Simulation summary

Crystal; Space group; System; expt.; Theory; Remark; Result
ZnSnN2; R3m; -1% biaxial strain in the (0001) plane; -; r2SCAN+rVV10; -; "energy relative to the unstrained cell 2.917 meV/atom; mean in-plane stress, positive in tension -3.462 GPa"
HfZr2TiN4; No. 25; -; -; DFT-PBEsol; -; volume 11.1 Å³ per atom
Pb2HfTiO6; No. 107; 2.5 GPa; -; DFT-PBEsol; doubtful; mean electron effective mass 0.83 electron masses
SnBiSbS4; No. 160; -; -; DFT (LDA); doubtful: it relaxed to a cell whose proportions differ from the given one's by over 8%; volume 22.9 Å³ per atom
α-cristobalite GeO2; -; -; GeO2 (rutile, P42/mnm): band gap = 4.68 eV (10 K, optical absorption); DFT (r2SCAN); -; calculated band gap 4.20 eV
Al6TeS2Se3; -; sheet; -; DFT-PBE; doubtful; electron affinity 3.77 eV
Se; No. 221; -; Se (P21/c): volume = 28.47 Å³/atom (173 K, diffraction); DFT-PBEsol; -; volume 21.6 Å³ per atom
ZrNb3; No. 65; (001) in-plane biaxial strain of +2.4%, no out-of-plane cell relaxation; -; ADP (force field); doubtful: it relaxed to a cell whose proportions differ from the given one's by over 8%; "energy relative to the unstrained cell 21.85 meV/atom; mean in-plane stress, positive in tension 7.440 GPa"
Hf3Ti5N8; No. 99; -; -; SevenNet-l3i5 (machine-learned potential); -; "shear modulus (Hill average) 125.0 GPa; Young's modulus (Hill average) 321.6 GPa; energy relative to the Pmmm order -4.483 meV/atom; Poisson's ratio (Hill average) 0.286; longitudinal speed of sound in a polycrystal 6.914 km/s; transverse speed of sound in a polycrystal 3.786 km/s"
InBPAs; No. 160; -; -; DFT (r2SCAN); -; "density of states within about 0.2 eV of the Fermi level 0.244 states/eV per atom; mean Fermi velocity 7.509 10⁵ m/s"
Au3CuSn4; C2/m; -3% biaxial strain in the (001) plane; -; DFT (LDA); -; "density of states within about 0.2 eV of the Fermi level 0.320 states/eV per atom; energy relative to the unstrained cell 17.14 meV/atom; mean in-plane stress, positive in tension -4.371 GPa"
GaAlNP; P3m1; -; -; DFT (LDA); -; volume 14.9 Å³ per atom